Calculated properties

BiCrO3 [C2/c] / DFT (PBE) / maximum on-site magnetic moment 2.31 Bohr magnetons / magnetization 0.00 T / energy advantage of parallel spin alignment over the best alternative arrangement -45 meV per magnetic atom [measured: ordered moment 2.55 μB (for Cr, by neutron diffraction), saturation moment per atom 0.01 μB (in a saturating field, approximate weak net moment of antiferromagnet, below 120 K)]
Tl₃SnS₄ [I4̄3m] / r2SCAN meta-GGA / formation energy per atom -0.40 eV per atom
lithium aluminum tetrafluoride (LiAlF₄) [Pnc2] / r2SCAN meta-GGA / theoretical density 3.19 g/cm^3 / cohesive energy per atom 5.08 eV per atom
CuMn2SnSe4 [I-42m] / DFT (PBE) / theoretical density 4.95 g/cm^3 / formation energy with respect to competing phases 67 meV per atom / cohesive energy per atom 3.46 eV per atom / DOS at E_F 0.51 per eV per atom
BeSiP2 [I-42d] / HSE06 hybrid DFT / calculated band gap 1.87 eV
Nd3O3(BO3) [Cmc21] / DFT (PBE) (remark: 4f moments left out) / net magnetization 0.00 μB/atom
GdZnSn₂ [P4/nmm] / r2SCAN meta-GGA / rigidity modulus 38.3 GPa / Young's modulus 96 GPa
Eu₂Os₂I [P6₃/mmc] / r2SCAN+rVV10 / theoretical density 9.81 g/cm^3 / formation energy with respect to competing phases -34 meV per atom / cohesive energy per atom 5.30 eV per atom / DOS at E_F 0.56 per eV per atom
TlBiCdTe₃ [P6₃mc] / r2SCAN+rVV10 / theoretical density 7.17 g/cm^3 / formation energy with respect to competing phases 28 meV per atom / cohesive energy per atom 2.66 eV per atom
Cs₃RhF₆ [Fm3̄m] / r2SCAN meta-GGA / formation energy per atom -2.60 eV per atom
NaPbSb [P6₃mc] / HSE06 hybrid DFT / calculated band gap 0.14 eV
BiTeF [P6₃mc] / r2SCAN+D4 / calculated monolayer E_g,dir − E_g 0.00 eV / monolayer ionization potential 5.86 eV / vacuum level offset ΔE_vac between the two sides of an isolated layer 0.01 eV / calculated ΔE_g (free-standing 1L − bulk) 0.73 eV / net magnetic moment per unit area of a freestanding monolayer 0 μB per nm²
ZnCrF₇ [Imma] / r2SCAN+U / volume per atom 13.8 Å³ per atom
RbMn₂P₂H [Cmcm] / r2SCAN meta-GGA / maximum on-site magnetic moment 3.70 Bohr magnetons / magnetization 0.00 T / energy advantage of parallel spin alignment over the best alternative arrangement -523.6 meV per magnetic atom
Cs₂CrSnCl₆ [I4/mmm] / HSE06 hybrid DFT / volume per atom 30.9 Å³ per atom
Ca₃ScBN₄ [C2/m] / r2SCAN meta-GGA / volume per atom 13.9 Å³ per atom